[PBE] CoIr (space group P4mm): density = 16.29 g/cm³, mean distance to the nearest neighbour = 2.564 Å, lattice constant a = 2.680 Å, lattice constant c = 14.25 Å
[PET-OMat-S (machine-learned potential)] Pb5Zn3S7Se (space group P3m1) (remark: without LO-TO splitting): top optical phonon = 288 cm⁻¹
[LDA] 3R-niobium disulfide (space group R3m): density of states within about 0.2 eV of the Fermi level = 0.842 states/eV per atom, mean Fermi velocity = 2.640 10⁵ m/s
[PBE] PbSe2Zn (space group P3m1), at 1 GPa: volume = 30 Å³ per atom
[r2SCAN+D4] BiSbSTe2 (space group R3m), -2% biaxial strain in the (0001) plane: hole mass (harmonic mean over directions) = 1.134 m_e, energy relative to the unstrained cell = 6.608 meV/atom, mean in-plane stress, positive in tension = -1.748 GPa
[SevenNet-l3i5 (machine-learned potential)] HgSe2Zn (space group P3m1): bulk modulus = 48 GPa
[PBE] TiWO5 (space group Pmn21): longest distance from W to its first shell of neighbours = 2.182 Å
[PBE] Na4LiF5 (space group I4/mmm), -2% biaxial strain in the (001) plane: volume = 12 Å³ per atom
[GFN1-xTB (tight binding)] chlorargyrite (silver chloride), started as P21/m: volume = 22 Å³ per atom [lab value: volume = 21.33 Å³/atom (diffraction)]
[MACE-MPA-0 (machine-learned potential)] LiCu2P2 (space group I4/mmm): energy of formation = -0.3 eV per atom
[r2SCAN] gamma-tin nitride, at 12 GPa: lattice constant a = 8.879 Å, density = 7.823 g/cm³, mean distance to the nearest neighbour = 2.080 Å, shortest distance from N to its first shell of neighbours = 2.053 Å, longest distance from N to its first shell of neighbours = 2.147 Å, change in volume = -5.447 % [lab value: Sn3N4 (γ, spinel, Fd-3m) at ambient pressure: a = 9.037 Å, density = 7.42 g/cm³]
[PBEsol] LuAlO3 (space group R3c), -0.8% biaxial strain in the (0001) plane (remark: without LO-TO splitting): top optical phonon = 757 cm⁻¹
[LDA] In2SnTe4, 2D sheet, on the lattice of SnSc2Te4: density of states within about 0.2 eV of the Fermi level = 0.271 states/eV per atom
[PBE] TiAl2 (space group Cmmm), +1% uniaxial strain along [010]: longest distance from Ti to its first shell of neighbours = 3.034 Å, mean transverse strain = -0.221 %
[PBEsol] SrIr2 (space group Fd-3m): density of states within about 0.2 eV of the Fermi level = 1.032 states/eV per atom
[r2SCAN] MoN3Nb2 (space group P-6m2), +3% uniaxial strain along [1-100], other dimensions held: density of states within about 0.4 eV of the Fermi level = 0.370 states/eV per atom, energy relative to the unstrained cell = 16.53 meV/atom, uniaxial stress, positive in tension = 16.23 GPa
[PBE] As2ClCo2P (space group P2_1): calculated band gap = 0.0 eV
[PBE] Li2NbTaO6 (space group R-3), R-3 order with 0% unlike pairs: density = 5.542 g/cm³, mean distance to the nearest neighbour = 1.960 Å, lattice constant a = 5.250 Å, lattice constant c = 28.90 Å
[MACE-MPA-0+D3(BJ) (machine-learned potential)] ferroelectric lithium niobate (space group R3c): volume = 11 Å³ per atom [lab value: volume = 10.62 Å³/atom (300 K, diffraction)]
[PBEsol] PbCaHfZrO6 (space group F-43m): energy of formation = -2.9 eV per atom
[LDA (VWN)] hexagonal yttria (space group P-3m1): calculated band gap = 4.0 eV [lab value: Y2O3 (bixbyite, Ia-3): band gap = 5.5 eV]
[PBE] Mo5Nb2Ti (space group Cm), -2.4% biaxial strain in the (001) plane, other dimensions held: density of states within about 0.2 eV of the Fermi level = 0.635 states/eV per atom, energy relative to the unstrained cell = 32.53 meV/atom, mean in-plane stress, positive in tension = -13.43 GPa
[PBE] CoNiSi (space group Pnma): net moment = 0.0 μB per atom
[HSE06@PBE] MgO3Zn2 (space group I-4m2), +0.5% biaxial strain in the (100) plane: calculated smallest direct gap = 3.204 eV [lab value: MgO3Zn2 (alloy, P63mc): band gap = 3.99 eV (film, optical transmission)]
[r2SCAN+rVV10] O3S3W2 (space group Cmm2) (remark: doubtful): density of states within about 0.2 eV of the Fermi level = 0.033 states/eV per atom
[PBEsol] 3C-SiC (space group F-43m): calculated smallest direct gap = 4.459 eV [lab value: smallest direct gap = 6.0 eV (cubic, 300 K)]
[PBEsol] HfO8Ti3 (space group C222), at 16 GPa (remark: doubtful): hole mass (harmonic mean over directions) = 1.771 m_e
[PBEsol+D3(BJ)-ATM] tetragonal magnesium hydride: volume = 10 Å³ per atom [lab value: volume = 10.27 Å³/atom (diffraction)]
[r2SCAN] C15 NbCr2 (space group Fd-3m), -1% biaxial strain in the (111) plane: density of states within about 0.2 eV of the Fermi level = 0.912 states/eV per atom
[r2SCAN] As5In8P3 (space group Pm), Pm order with 42% unlike pairs: density = 5.246 g/cm³, mean distance to the nearest neighbour = 2.595 Å, lattice constant a = 10.44 Å, lattice constant b = 4.265 Å, lattice constant c = 10.45 Å, β of the conventional cell = 109.5 °
[PET-OMat-S (machine-learned potential)] CoNiAu2Sn4 (space group P2/m): volume = 20 Å³ per atom
[PBEsol] FeS6Ta3 (space group P6_322): volume = 16 Å³ per atom